DFT results

B1 Bi2 O5 in Cmc2_1, orthorhombic / r²SCAN / mean imaginary relative permittivity ε″ due to interband transitions in the 800–2500 nm range 4.9 / ⟨σ_abs⟩/V over the 700–1350 nm band for a small sphere in H₂O 13.6 μm² per μm³ / ⟨σ_abs⟩/V over the 400–700 nm band for a small sphere in H₂O 9.2 μm² per μm³
Y2O2(O2) in C2/m / HSE / BTE-calculated κ_latt in the direction of easiest heat flow at 300 K (DFT-HSE06) 17.87 W/mK
C1 N3 Ti4 in Cmmm, orthorhombic / r²SCAN / volumetric mass density 5.29 g/cm^3 / energy above the convex hull of competing phases 2 meV/atom / cohesion energy 6.82 eV atom⁻¹ / Fermi-level density of states 0.36 per eV per atom
V2RhC in P63/mmc / r²SCAN / electrical resistivity of a square nanowire 8 nm wide at 300 K (r2SCAN, with any SOC correction) 29.3 micro-ohm cm / Drude relaxation time at 300 K (r2SCAN, with any spin-orbit correction) 10.6 fs / phonon-limited resistivity at 77 K from the Ziman formula (r2SCAN, including any spin-orbit correction) 2.38 micro-ohm cm / plasma energy ħω_p (r2SCAN) 4.45 eV / temperature coefficient of the phonon-limited resistivity at 300 K (r2SCAN, with any spin-orbit correction) 0.405 % per K / resistivity along the most resistive direction divided by that along the least resistive (r²SCAN, any spin-orbit correction included) 1.57
hexagonal vanadium disilicide / r²SCAN / shear modulus μ 163 GPa / Young modulus 379 GPa; vs lab value: shear modulus = 147.9 GPa (single crystal, Hill average of measured single-crystal elastic constants), Young's modulus = 331 GPa
ordered W0.25Mo0.75(010) surface in Ibam, orthorhombic / r²SCAN (remark: perhaps lowered by a distortion) / γ_surf 2.6 J m-2
Cs4FeGa3S8 (cesium iron gallium sulfide) in P1, triclinic / HSE / calculated band gap with SOC 3.00 eV
hexagonal perovskite Ba5Ta4O15 / BSE on r2SCAN / linear dichroism at the O 1s absorption edge 1.78 Mb / E_CBM − E_peak for the first O K-edge XANES peak (BSE) 0.8 eV